compound	symmetry	system	theory	remark	result	observed
HfZrCo2Si8Sb4	I422	-	r²SCAN	-	total magnetic moment per atom 0.0 Bohr magnetons per atom	-
Tl2MoO6	P2/c	-	r²SCAN	-	mass density 8.31 g/cm^3; decomposition energy (negative if stable) -4 meV/atom; cohesive energy of the solid 4.35 eV/atom	-
LaSi₂	No. 191	-	r²SCAN	-	E_form -0.7 eV/atom	LaSi2 (I41/amd): formation enthalpy = -183 kJ/mol (298 K)
B2AsP	I-42d	-	r2SCAN+rVV10	-	E_form -0.3 eV/atom	-
scheelite LaNbO₄	-	-	r²SCAN	without LO-TO splitting	highest-frequency Γ mode without LO–TO splitting 807 cm^-1	LaNbO4 (C2/c): highest zone-centre phonon = 803 cm⁻¹ (at room temperature, by Raman spectroscopy, on a polycrystal)
CrSn₃Ge₃Te₇(101̄1)	No. 146	-	r²SCAN	perhaps lowered by a distortion	E_surf 0.2 J m-2	-
MgZrF6	R-3	-	r²SCAN	-	E_form -4.0 eV/atom	-
Hf₂ZrO₆	No. 162	-	r²SCAN	-	cell volume per atom 12 Å³ per atom	-
Ca₄MgTe₂Se₃	No. 44	-	G0W0 with spin-orbit coupling	-	calculated band gap 3.1 eV	-
YZr3N4	P63mc	(10-10) surface	r²SCAN	-	E_surf 1.8 J m-2	-
Mg₂Pd₉Be₇	No. 65	-	r²SCAN	-	E_form -0.6 eV/atom	-
Tb₂Sc₂SnSiO	No. 12	-	r²SCAN	-	shear modulus 57 GPa; elastic modulus (E) 141 GPa	-
ordered Na₀.₅Li₀.₅GdMgSiO₄F₂	No. 142	-	r²SCAN	the magnetic order is undecided	largest atomic magnetic moment 6.87 Bohr magnetons; J_s 0.00 T; ferromagnetic stabilization energy relative to the lowest competing magnetic order -0.3 meV per magnetic atom	-
ThRu3	Pmma	-	r²SCAN	-	cell volume per atom 18 Å³ per atom	-
KCuHfTe2S	Cmcm	-	r2SCAN+rVV10	-	mass density 6.18 g/cm^3; decomposition energy (negative if stable) 28 meV/atom; cohesive energy of the solid 4.37 eV/atom	-
K6Fe6SnSi17O48	P1	-	r2SCAN+U	-	mass density 2.79 g/cm^3; decomposition energy (negative if stable) 25 meV/atom	-
InAlO₃	No. 12	-	HSE06	-	n-type Fermi surface complexity factor N_v*K* from HSE06 1; smallest principal electron effective mass (HSE06) 0.31 mₑ; maximum eigenvalue of the electron effective mass tensor at the HSE06 level 0.35 mₑ; assured N_v*K* for electrons (HSE06) 1; assured DOS mass m_d* for electrons from HSE06 0.32 mₑ; minimum vertical separation between the two lowest conduction bands near the CBM (HSE06, up to 5 eV) 3.34 eV	-
LaRh₃O₆	No. 12	-	HSE06	-	calculated band gap 3.4 eV	-
ordered K₀.₅Li₁.₅Si₂O₅	No. 12	-	r2SCAN+rVV10	-	shear modulus 31 GPa; elastic modulus (E) 78 GPa	-
Ta2PtB2	Cmmm	-	a learned potential, on a structure that the potential relaxed and DFT didn't	-	MLIP-relaxed volume (no DFT relaxation) 12.01 Å³ per atom; MLFF formation energy E_form of the MLFF-optimised structure without DFT re-optimisation -0.716 eV/atom; machine-learned force field energy above the hull of competing phases (MLFF-optimised geometry, not optimised by DFT) 95 meV/atom	-
TaO₂F	No. 123	-	a learned potential, on slabs that it relaxed and DFT didn't	-	Wulff-averaged surface energy from slabs optimized by a machine learning interatomic potential without DFT relaxation 0.68 J m-2; area fraction of the dominant facet family in the Wulff shape (MLIP-relaxed slabs, no DFT relaxation) 74 %; Wulff shape flatness (MLIP-relaxed slabs, no DFT relaxation) 1; elongation of the equilibrium crystal shape from slabs relaxed with a machine-learned potential rather than DFT 1.81; equilibrium morphology sphericity (slabs optimised by ML potential, not by DFT) 0.79	-
LiGeSeS	No. 2	-	HSE06	-	calculated band gap 2.4 eV	-
KHg4Ga5Se6S6	P1	-	r²SCAN	-	cell volume per atom 26 Å³ per atom	-
Al₃RuO₆(0001)	No. 148	-	r²SCAN	-	E_surf 1.6 J m-2	-